Calculated properties

Q: What does r²SCAN+D3(BJ) give for arsenous iodide (R3̄) (-1% [11̄00] uniaxial strain)?
A: The volume is 38 Å^3/atom.
When unstrained AsI3 (R-3) is measured, the volume is 40.19 Å³/atom (diffraction).

Q: What does LDA give for 2H-tungsten(IV) selenide (-1.2% equibiaxial strain in (0001))?
A: The calculated E_g^dir is 1.784 eV.
Experimentally, unstrained WSe2 (P63/mmc) has a smallest direct gap of 1.69 eV (0 K, reflectance of the A exciton).

Q: What does GGA-PBE give for CrAl₃O₆ (R3) (at 1.5 gigapascals) (remark: doubtful)?
A: The hole conductivity effective mass (directional harmonic mean) is 5.817 m_e.

Q: What does vdW-DF-cx give for Cd2TeSe (Cm) (+1.5% uniaxial strain along [010])?
A: The hole conductivity effective mass (directional harmonic mean) is 0.179 m_e, the strain energy per atom is 0.573 meV/atom and the σ_uniaxial (tensile > 0) is 0.406 GPa.

Task: estimate the LAK result for CoTi (Pm3̄m).
Answer: density of states within about 0.2 eV of the Fermi energy 0.497 states/eV per atom, average v_F 4.359 10⁵ m/s, spin polarization around the Fermi energy 69.99 % and largest single-site spin moment (m_max) 1.666 Bohr magnetons

Q: What does HSE06@PBE give for Pb2WTeO8 (I-4)?
A: The calculated band gap is 3.7 eV.

Q: What does SevenNet-l3i5 (machine-learned potential) give for Co₂Ni₂PtSi₃ (Pm) (remark: doubtful: it relaxed to a cell whose proportions differ from the given one's by over 8%; without LO-TO splitting)?
A: The highest-frequency Γ mode without LO–TO splitting is 443 cm-1.

Task: estimate the optB88-vdW result for strontium zirconium trioxide (Pm3̄m) (with the lattice vectors of SrTiO₃).
Answer: calculated band gap 3.6 eV

Task: estimate the GGA-PBE result for PtCo7Ge7Si (Cm).
Answer: density of states within about 0.4 eV of the Fermi energy 0.584 states/eV per atom

Q: What does rigid-ion Morse (force field) give for ordered Ba₀.₅Sr₀.₅ZrO₃ (Amm2) (+3% equibiaxial strain in (100)) (remark: doubtful)?
A: The strain energy per atom is 31.41 meV/atom and the ⟨σ_∥⟩ (tension positive) is 10.62 GPa.

Task: estimate the GGA-PBE result for thiospinel magnesium thiochromite (at 5 gigapascals).
Answer: volume 18 Å^3/atom

Task: estimate the PET-MAD-S 1.6 (machine-learned potential) result for TaVSe5 (I4mm) (remark: without LO-TO splitting).
Answer: highest-frequency Γ mode without LO–TO splitting 284 cm-1

Q: What does GGA-PBE give for paraelectric hexagonal YMnO3 (P63/mmc) (+1% biaxial strain in the (10-10) plane)?
A: The largest single-site spin moment (m_max) is 3.590 Bohr magnetons.
Measurements on unstrained YMnO3 (hexagonal YMnO3 type, P63cm) find an ordered moment of 3.5 μB (for Mn, neutron diffraction).

Q: What does PET-OMat-S+D3(BJ) (machine-learned potential) give for WMoS2Se2 (P3m1) (-3.6% biaxial strain in the (0001) plane, other dimensions held)?
A: The strain energy per atom is 40.67 meV/atom and the ⟨σ_∥⟩ (tension positive) is -10.56 GPa.

Q: What does GGA-PBE give for YAlTaNbO8 (P2)?
A: The hole conductivity effective mass (directional harmonic mean) is 1.880 m_e.

Q: What does GGA-PBE give for B₃AlP₂Sb₂ (Amm2)?
A: The volume is 17 Å^3/atom.

Task: estimate the GGA-PBE result for zinc-blende Si₀.₅Ge₀.₅ (ε_biax = +3.6% in the (110) plane, all other strains zero) (remark: without LO-TO splitting).
Answer: highest-frequency Γ mode without LO–TO splitting 380 cm-1
In experiments on Si0.5Ge0.5 (diamond-type random alloy, Fd-3m), the highest zone-centre phonon is 490 cm⁻¹ (film, 300 K, Raman scattering).

Q: What does r²SCAN give for epsilon-zirconium(II) hydride (I4/mmm) (at 12 gigapascals)?
A: The volume is 8 Å^3/atom.
Experimentally, ZrH2 (I4/mmm) at ambient pressure has a volume of 9.09 Å³/atom (diffraction).

Q: What does MACE-MPA-0 (machine-learned potential) give for CrVO₃ (R3̄) (remark: without LO-TO splitting)?
A: The highest-frequency Γ mode without LO–TO splitting is 639 cm-1.

Task: estimate the GGA-PBEsol result for TaSi₅Ge₆ (P4̄m2) (at 2 gigapascals).
Answer: ΔV/V_0 -2.338 %

Task: estimate the GGA-PBE result for WVO₄ (P4̄2₁m).
Answer: density of states within about 0.4 eV of the Fermi energy 0.387 states/eV per atom, spin polarization around the Fermi energy 9.97 % and largest single-site spin moment (m_max) 0.514 Bohr magnetons

Task: estimate the GGA-PBEsol result for vacancy-ordered double perovskite potassium hexachlorotitanate(IV) (-1.6% [110] uniaxial strain).
Answer: volume 25 Å^3/atom
In experiments on unstrained K2TiCl6 (Fm-3m), the volume is 26.08 Å³/atom (diffraction).

Q: What does rev-vdW-DF2 give for SnPtS4 (P2/m)?
A: The hole conductivity effective mass (directional harmonic mean) is 0.441 m_e.

Q: What does SevenNet-0 (machine-learned potential) give for Zn₃GaAlO₆ (R3m) (-1.5% [0001] uniaxial strain)?
A: The strain energy per atom is 1.725 meV/atom and the σ_uniaxial (tensile > 0) is -3.246 GPa.